When TiReS3Te (P3m1, trigonal) is calculated with PBE+D3(BJ), the ΔHf is -0.64 eV atom⁻¹.
When Zn4ZrP2As2 (P4/mmm, tetragonal) is calculated with rev-vdW-DF2 (remark: doubtful: it includes the strain energy of another functional's geometry), the ΔHf is -0.27 eV atom⁻¹.
When MgAgFeF6 (P321, trigonal) is calculated with PBE+U, the ΔHf is -2.70 eV atom⁻¹.
When TaZr5C4Si2 (P-3m1, trigonal) is calculated with LAK (remark: doubtful: it includes the strain energy of another functional's geometry), the ΔHf is -0.78 eV atom⁻¹.
When alpha-quartz GeO2 is calculated with r²SCAN (remark: doubtful: it includes the strain energy of another functional's geometry), the ΔHf is -1.74 eV atom⁻¹. In experiments on it, the formation enthalpy is -550 kJ/mol (298 K, thermochemical tables).
When AlGaMgSe4 (R3m, rhombohedral) is calculated with GGA-PBE, the ΔHf is -0.77 eV atom⁻¹.
We ran r²SCAN on YSc2In2N5 (Amm2) and found that its ΔHf is -1.21 eV atom⁻¹.
When InAuS3 (C2/c, monoclinic) is calculated with RPBE+D3 (remark: doubtful: it includes the strain energy of another functional's geometry), the ΔHf is -0.28 eV atom⁻¹.